According to r2SCAN+D3(BJ), ordered GaSe₀.₇₅S₀.₂₅ (space group Cm, No. 8) has a unit-cell edge length a of 16.05 angstrom, a lattice constant b of 3.712 angstrom, a cell length c of 6.422 angstrom, a ρ_calc of 4.796 g/cm³, a mean nearest-neighbor separation of 2.405 angstrom and an angle β between the conventional lattice vectors a and c of 97.56 deg. According to HSE06, BaSbO₂Cl (space group Cmcm, No. 63) has a unit-cell edge length a of 5.880 angstrom, a lattice constant b of 13.02 angstrom, a cell length c of 5.524 angstrom, a ρ_calc of 5.130 g/cm³, a mean nearest-neighbor separation of 2.425 angstrom and a separation of the closest pair of atoms of 2.072 angstrom. Experimentally, it has a = 5.849, b = 12.793, c = 5.514 Å (crystal structure determination, on the paper's own axes). According to r²SCAN, the Pt_Ir defect (next to 4 Ir and 4 Ni) in La₂Ir₅Ni₅ (space group Pmmm, No. 47) (1-in-10 replacement) has a unit-cell edge length a of 4.022 angstrom, a lattice constant b of 5.263 angstrom, a cell length c of 8.986 angstrom, an average bond length at the dopant site (8 nearest neighbors) of 2.601 angstrom and a volume change per atom of 0.284 %. According to r²SCAN, vanadium at the Mo position in beta-MoGe₂ (1-in-9 replacement) has a unit-cell edge length a of 3.312 angstrom, a cell length c of 8.197 angstrom, an average bond length at the dopant site (10 nearest neighbors) of 2.690 angstrom and a volume change per atom of -0.377 %. According to PBEsol, MnCo₃ (space group I4/mmm, No. 139) (remark: doubtful) has a unit-cell edge length a of 3.451 angstrom, a cell length c of 13.78 angstrom, a ρ_calc of 9.383 g/cm³, a mean nearest-neighbor separation of 2.429 angstrom and a separation of the closest pair of atoms of 2.429 angstrom. At the PBEsol level, the Ga_As defect in Pt₅NiAs (space group Pmmm, No. 47) (1-in-4 replacement) shows a unit-cell edge length a of 3.854 angstrom, a lattice constant b of 3.847 angstrom, a cell length c of 7.158 angstrom, an average bond length at the dopant site (8 nearest neighbors) of 2.535 angstrom and a volume change per atom of -0.156 %. According to r²SCAN, CrHfCN (space group P3m1, No. 156) has a unit-cell edge length a of 3.166 angstrom and a cell length c of 14.85 angstrom. At the r²SCAN level, Ga substituting for Al (next to 6 Al and 6 Ti) in Ti2Al3 (space group P4/m) (1 in 24) shows a unit-cell edge length a of 6.286 angstrom, a cell length c of 4.017 angstrom, an average bond length at the dopant site (12 nearest neighbors) of 2.820 angstrom and a volume change per atom of -0.158 %. According to r²SCAN, the W_Cu defect in 3R β-CuCNS (space group R3m, No. 160) (1-in-8 replacement) has a unit-cell edge length a of 3.772 angstrom, a cell length c of 16.52 angstrom, a mean nearest-neighbor distance dNN of the dopant site of 1.978 angstrom and a volume change per atom of 0.035 %. At the PBEsol level, the Sn_Bi defect (next to 4 Au and 6 Sb) in In₃Au₄Sb₃Bi₂ (space group Cm, No. 8) (1-in-6 replacement) shows a unit-cell edge length a of 8.084 angstrom, a lattice constant b of 4.654 angstrom, a cell length c of 16.41 angstrom, an average bond length at the dopant site (10 nearest neighbors) of 3.221 angstrom and a volume change per atom of -0.631 %. At the r²SCAN level, ordered In₀.₆Ga₀.₄P₀.₈As₀.₂ (space group I4̄m2, No. 119) shows a unit-cell edge length a of 4.062 angstrom and a cell length c of 29.03 angstrom. At the r²SCAN level, the Na_In defect in wurtzite InN (1-in-24 replacement) shows a unit-cell edge length a of 3.554 angstrom, a cell length c of 5.733 angstrom, an average bond length at the dopant site (4 nearest neighbors) of 2.345 angstrom and a volume change per atom of 0.613 %. At the r²SCAN level, TlCuTiTe₃ (space group P1̄, No. 2) shows a unit-cell edge length a of 4.001 angstrom, a lattice constant b of 8.614 angstrom and a cell length c of 10.55 angstrom. According to r2SCAN+rVV10, Si substituting for Ge in GeSH2 (space group Cm) (1 in 9) has a unit-cell edge length a of 5.926 angstrom, a lattice constant b of 3.420 angstrom, a cell length c of 7.787 angstrom, an average bond length at the dopant site (3 nearest neighbors) of 2.290 angstrom and a volume change per atom of -0.840 %. According to r²SCAN, the Te_Bi defect (next to 4 Bi and 4 La) in LaGaBi₂ (space group P6/mmm, No. 191) (1-in-24 replacement) has a unit-cell edge length a of 13.68 angstrom, a cell length c of 4.388 angstrom, an average bond length at the dopant site (8 nearest neighbors) of 3.379 angstrom and a volume change per atom of -0.196 %. At the r²SCAN level, As substituting for S in CuHfNS (space group R-3m) (1 in 8) shows a unit-cell edge length a of 3.635 angstrom, a cell length c of 29.69 angstrom, an average bond length at the dopant site (4 nearest neighbors) of 2.360 angstrom and a volume change per atom of 1.068 %.